Simulation summary

Task: estimate the DFT-PBEsol result for RbN2 [#139] (under biaxial strain of +0.75% in the (100) plane).
Answer: V/N 21.0 Å^3/atom

Task: estimate the PBEsol+D3 result for cubic LaAlO3 [Pm-3m].
Answer: V/N 10.7 Å^3/atom
Experimentally, it has a volume of 11.08 Å³/atom (diffraction).

Task: estimate the PET-MAD-S 1.6 (machine-learned potential) result for Pt8Ge3Si5 [Pm].
Answer: V/N 15.6 Å^3/atom

Q: What does PET-OMat-S (machine-learned potential) give for 24R-SiC [R3m] (+0.75% uniaxial strain along [11-20])?
A: The V/N is 10.5 Å^3/atom.
Experimentally, unstrained SiC (24-layer polytype, R3m) has a volume of 10.37 Å³/atom (diffraction).

Task: estimate the DFT-PBEsol result for ScCu2GaO4 [#12].
Answer: V/N 11.8 Å^3/atom

Task: estimate the PET-MAD-S 1.6 (machine-learned potential) result for PbSn4Te5 [I4/mmm] (+2% uniaxial strain along [100]).
Answer: V/N 33.3 Å^3/atom

Q: What does MACE-MPA-0 (machine-learned potential) give for MgCdGa4O8 [F-43m] (+1% uniaxial strain along [110])?
A: The V/N is 11.4 Å^3/atom.

Q: What does DFT-PBE give for MoReS2Te2 [#44] (under biaxial strain of +3% in the (001) plane)?
A: The V/N is 22.7 Å^3/atom.

Task: estimate the DFT-PBEsol result for LiAsF6 [#148] (under biaxial strain of +0.8% in the (0001) plane) (remark: doubtful: two programs disagree under PBEsol).
Answer: V/N 12.4 Å^3/atom

Q: What does DFT-PBE give for Ru3O8 [#65]?
A: The V/N is 11.1 Å^3/atom.

Task: estimate the DFT-PBEsol result for FeSi-type RuSi (under biaxial strain of +1% in the (001) plane).
Answer: V/N 13.0 Å^3/atom

Q: What does DFT-PBEsol give for Li3Ag [#225]?
A: The V/N is 16.2 Å^3/atom.

Task: estimate the PET-OMat-S (machine-learned potential) result for CoNi3GeSi3 [Pm].
Answer: V/N 12.4 Å^3/atom

Task: estimate the DFT-PBEsol result for Al4PN3 [P-43m].
Answer: V/N 12.6 Å^3/atom

Q: What does vdW-DF2 give for rock-salt GeSe [Fm-3m]?
A: The V/N is 26.5 Å^3/atom.
When GeSe (Pnma) is measured, the volume is 22.57 Å³/atom (diffraction).

Task: estimate the rigid-ion Morse (force field) result for Li4SiGeO6 [Cm] (+2.4% uniaxial strain along [001]).
Answer: V/N 10.7 Å^3/atom

Task: estimate the rigid-ion Morse (force field) result for SiO2 [#46] (remark: doubtful).
Answer: V/N 19.0 Å^3/atom
Experiment gives SiO2 (P3221) a volume of 12.54 Å³/atom (diffraction).

Q: What does GFN1-xTB (tight binding) give for Ga3ScO6 [R3]?
A: The V/N is 10.1 Å^3/atom.

Task: estimate the PET-MAD-S 1.6 (machine-learned potential) result for Hf2Ta3C5 [#12].
Answer: V/N 11.6 Å^3/atom

Q: What does DFT-PBE give for ordered Ba0.5Sr0.5TiO3 [#123] (+1.5% strain applied along the [001] axis)?
A: The V/N is 12.8 Å^3/atom.

Task: estimate the PET-OMat-S (machine-learned potential) result for NiPdSi2 [#4] (under biaxial strain of +3% in the (100) plane).
Answer: V/N 13.3 Å^3/atom

Task: estimate the PET-MAD-S 1.6+D3(BJ) (machine-learned potential) result for ordered Ge0.75Si0.25O2 [#5].
Answer: V/N 14.0 Å^3/atom

Q: What does PET-OMat-S (machine-learned potential) give for ordered PbS0.25Se0.25Te0.5 [#10]?
A: The V/N is 31.9 Å^3/atom.

Q: What does PET-OMat-S (machine-learned potential) give for Ti3Mn3InSb [Amm2] (+1.6% biaxial strain in the (001) plane)?
A: The V/N is 16.9 Å^3/atom.